fcc iridium, applied [001]–[110] shear of +4.5%
functional: PBEsol
density of states within about 0.2 eV of the Fermi energy: 0.906 states/eV per atom
avg. Fermi velocity v_F: 7.864 10⁵ m/s
directionally averaged bare plasma frequency: 10.77 eV
directionally averaged resistivity–mean free path product: 3.649 10⁻¹⁶ Ω m²
elastic strain energy: 25.98 meV atom⁻¹
shearing stress (τ): 13.18 GPa
observed: Ir (Fm-3m): product of resistivity and mean free path 3.8 10⁻¹⁶ Ω m² (film, 295 K, by Fuchs' model, Fuchs-Sondheimer fit of resistivity against thickness)